Simulation summary

AgCsF6RbSc [R3, #146] by DFT (PBEsol) (remark: doubtful) -> hole mass (harmonic mean over directions) 2.377 m_e
Ag6GeO8S [I41/amd, #141] by MACE-MPA-0 (machine-learned potential) -> volume 15 Å³/atom; vs lab value: volume = 14.42 Å³/atom (diffraction)